DFT results

Within BLYP+D3, a substitutional Sn impurity at the Sb site (site 1 of 3) in GaIn5P3Sb3 (space group P3m1, #156) (on 1 of 9 sublattice sites) is found to have a computed gap between filled and empty levels of 0.000 eV. Hf2Cr2C3 (space group R3m, #160) was studied in r2SCAN meta-GGA, where its density of states within about 0.4 eV of the Fermi level equals 0.346 states/eV per atom, its spin polarisation near the Fermi level equals 1.37 % and its largest spin moment on one atom equals 2.495 μB. Within r2SCAN meta-GGA, the (100) surface of Ta6CrRu (space group I4/mmm) (4.5 Å film) is found to have a density of states within about 0.2 eV of the Fermi level of 1.298 states/eV per atom. Within HSEsol, Sc5SiSe4 (space group I4/m) is found to have a density of states within about 0.2 eV of the Fermi level of 0.400 states/eV per atom. A (001) slab of Ru2GeSi (space group P2_1, #4) (4.8 Å slab) was studied in HSE06 hybrid DFT, where its work function equals 4.79 eV. Ga5P2Sb3 (space group Imm2, #44) was studied in PET-OMAD-S (machine-learned potential), where its bulk modulus equals 58 GPa. Sn8CdZnCu6La4 (space group I-42m, #121) was studied in MS2, where its density of states within about 0.4 eV of the Fermi level equals 0.289 states/eV per atom and its energy of mixing from La2Cu3ZnSn4 and La2Cu3CdSn4 in the P-4m2 structure equals 0.914 meV/atom. Within r2SCAN meta-GGA, the (110) surface of BaSr4Ca8 (space group C2/m) (5.2 Å film) is found to have a work function of 2.59 eV. Within SevenNet-l3i5 (machine-learned potential), a neutral F interstitial in BeCu2GeTe4 (space group I-4) (40-atom cell, from the pure elements) is found to have a defect formation energy of -2.51 eV. Within r2SCAN meta-GGA, the (110) surface of Ti4TaFe5 (space group P4/mmm) (4.2 Å film) (remark: doubtful) is found to have a density of states within about 0.2 eV of the Fermi level of 0.968 states/eV per atom, a spin polarisation near the Fermi level of -33.97 % and a largest spin moment on one atom of 2.467 μB. Within r2SCAN meta-GGA, a (100) slab of PtRuTa2 (space group I4/mmm, #139) (4.0 Å slab) is found to have a mean distance to the nearest neighbour of 2.646 Å, a distance between the film's outermost nuclei of 2.348 Å and a shortest distance between two atoms of 2.628 Å. A (10-10) slab of InPt2Ba (space group P6_3/mmc, #194) (4.0 Å slab) was studied in DFT (PBEsol), where its surface energy equals 1.08 J/m2. Within r²SCAN+D3(BJ)+SOC, Sc2Ru3In (space group Cmmm) is found to have a density of states within about 0.4 eV of the Fermi level of 0.897 states/eV per atom. Within r2SCAN meta-GGA, Zn3MnTe4 (space group P-42m, #111) is found to have a computed widest gap near the Fermi level of 1.746 eV and a computed gap between filled and empty levels of 1.746 eV. Within BEEF-vdW, a (110) slab of strontium tungstate (SrWO4) (space group Cmc2_1, #36) (3.7 Å slab) is found to have an electron affinity of 2.13 eV. Ga2Mo3TiC2 (space group P3m1, #156) was studied in PET-MAD-S 1.6 (machine-learned potential), where its lowest optical phonon at the zone centre (negative if imaginary) equals 75.78 cm⁻¹. The (110) surface of MgRuCoSi (space group F-43m) (10.3 Å film) was studied in HISS, where its density of states within about 0.2 eV of the Fermi level equals 0.312 states/eV per atom. boron monoselenide (BSe) (space group Fmm2, #42) was studied in HISS (remark: doubtful), where its mean electron mass equals 0.35 m_e. Within DFT (PBEsol), a substitutional Ni impurity at the Si site in β-zirconium monosilicide (on 1 of 12 sublattice sites) is found to have a substitution energy of 0.87 eV. A (001) slab of SnGaAu3 (space group P2_1/m, #11) (8.6 Å slab) was studied in GAM, where its density of states within about 0.2 eV of the Fermi level equals 0.416 states/eV per atom. Within r2SCAN meta-GGA, Ta5Mo (space group C2/m) is found to have a density of states within about 0.4 eV of the Fermi level of 1.053 states/eV per atom. Within DFT (PBEsol), a substitutional Cd impurity at the Ag site in GaAgSSe (space group I2_12_12_1, #24) (on 1 of 10 sublattice sites) is found to have a computed widest gap near the Fermi level of 0.492 eV and a computed gap between filled and empty levels of 0.000 eV. Experiment gives GaAgSSe (alloy, I-42d) a band gap of 2.33 eV (nanostructure, UV-vis absorption edge extrapolation). Within HSE06 hybrid DFT, a substitutional Ni impurity at the Si site in WHfSi (space group Pnma, #62) (on 1 of 8 sublattice sites) is found to have a substitution energy of 1.53 eV. Al4Ni2PtIr (space group I4mm, #107) was studied in MACE-MPA-0 (machine-learned potential), where its elastic constant C44 equals 95.65 GPa, its Poisson's ratio (Hill average) equals 0.379, its longitudinal speed of sound in a polycrystal equals 5.170 km/s, its transverse speed of sound in a polycrystal equals 2.281 km/s and its elastic Debye temperature equals 323.7 K. A (010) slab of AlAg5 (space group Cmmm, #65) (12.1 Å slab) was studied in DFT-LDA, where its surface energy equals 1.30 J/m2. Within r2SCAN meta-GGA, a neutral Sn-on-Mg antisite (13-fold site) in Sn2CoMg6 (space group P-62m, #189) (27-atom supercell, referenced to the pure elements) (remark: doubtful: it includes the strain energy of another functional's geometry) is found to have a defect formation energy of -0.12 eV. A substitutional Te impurity at the Sb site (site 4 of 6) in AlIn5Sb6 (space group P3m1, #156) (on 1 of 18 sublattice sites) was studied in MACE-MPA-0 (machine-learned potential), where its substitution energy equals -0.11 eV. Within DFT (PBEsol), a (10-10) slab of TaTiC2 (space group P-3m1, #164) (3.6 Å slab) is found to have a work function of 3.76 eV. A neutral Sn-on-As antisite (next to 3 Sn) in SnPbK2As2 (space group P3m1, #156) (simulation box of 24 atoms) was studied in r2SCAN meta-GGA, where its mean outward shift of the defect site's first shell of neighbours equals 0.091 Å and its largest shift of a host atom equals 0.095 Å. A substitutional Ge impurity at the As site in Ba2CdAsBi (space group Cmc2_1, #36) (on 1 of 6 sublattice sites) was studied in PET-OMat-S (machine-learned potential), where its substitution energy equals 1.41 eV. Within EAM (force field), AgAu8 (space group I4/mmm, #139) is found to have a volume of 16.9 Å³/atom. Within r2SCAN meta-GGA, the (010) surface of Nb3WMo6 (space group P21/m) (4.5 Å film) is found to have a mean distance to the nearest neighbour of 2.574 Å, a distance between the film's outermost nuclei of 2.219 Å and a shortest distance between two atoms of 2.517 Å.